Calculated properties

Calculations on Pt2AuHg3 in P4/mmm (at 3 GPa) with BEEF-vdW yield a calculated E_gap of 0.0 eV.
With HISS, we obtain for LuAuSTe in R-3m a calculated E_gap of 0.9 eV.
Calculations on ordered W0.5Mo0.5S2 in P-6m2 with PBEsol+DMFT yield a calculated E_gap of 0.9 eV. In experiments on W0.5Mo0.5S2 (alloy, P63/mmc), the band gap is 1.4 eV (photoluminescence at ambient conditions).
With DSH, we obtain for the strontium platinum hydride SrPtH2 in R-3m a calculated E_gap of 2.2 eV.
With DFT-HSE06, we obtain for ordered MgAs0.5P3.5 in P1 a calculated E_gap of 1.0 eV.
Calculations on Ba2SeH2 in P-3m1 (keeping the Sr2SeH2 lattice) with optB88-vdW yield a calculated E_gap of 2.0 eV.
Calculations on ordered Al0.75Ga0.25O in P1 (-2.4% uniaxial strain parallel to [001]) with GW (G₀W₀@HSE06) yield a calculated E_gap of 4.5 eV.
Calculations on In3NAsSb in P3m1 (+0.5% uniaxial strain parallel to [1-100]) with MS2 yield a calculated E_gap of 0.0 eV.
Calculations on intermetallic IrRh3 in I4/mmm with DFT (LDA) yield a calculated E_gap of 0.0 eV.
Calculations on the zirconium tin nitride Zr2SnN in P6_3/mmc with DFT-HSE06 yield a calculated E_gap of 0.0 eV.
Calculations on RuPdZn2 in P4/mmm with WC yield a calculated E_gap of 0.0 eV.
Calculations on GeC in Ama2 with AM05 yield a calculated E_gap of 0.0 eV.
With TM, we obtain for PbCdSSe in P3m1 a calculated E_gap of 1.4 eV.
With DFT-r2SCAN, we obtain for the vanadium tantalum niobium carbide VTa2NbC4 in Cmmm a calculated E_gap of 0.0 eV.
With DFT-HSE06, we obtain for Cd6S5Se in P-3m1 a calculated E_gap of 0.7 eV.
With HSE06@PBE, we obtain for the potassium cadmium arsenide K4CdAs2 in R-3m a calculated E_gap of 1.2 eV.
With HISS, we obtain for Ga2SnGeSe2 in Cm a calculated E_gap of 0.0 eV.
Calculations on Hf2GeN4 in I-42d (-1.2% uniaxial strain parallel to [001]) with DFT-r2SCAN yield a calculated E_gap of 2.1 eV.
With DFT-HSE06, we obtain for RbPtO6I in P312 (+1.6% (11-20) biaxial strain, out-of-plane dimension fixed) a calculated E_gap of 3.7 eV.
With DFT-HSE06, we obtain for V2SSeTe2 in R3m a calculated E_gap of 0.0 eV.
With DD-PBE0+SOC, we obtain for CaLu2O4 in Cmcm a calculated E_gap of 5.5 eV.
Calculations on the rubidium gold copper selenide Rb2AuCuSe2 in C2/m (uniaxially strained by +2% along [001], zero transverse strain) with DFT-HSE06 yield a calculated E_gap of 2.4 eV.
With r²SCAN-L, we obtain for PdAuIn2 in P4/mmm (at 10 GPa) a calculated E_gap of 0.0 eV.
With evGW0@r²SCAN, we obtain for scandium sesquisulfide (Sc2S3) in C2/c a calculated E_gap of 2.7 eV. As measured, Sc2S3 (Fddd) has a band gap of 2.8 eV.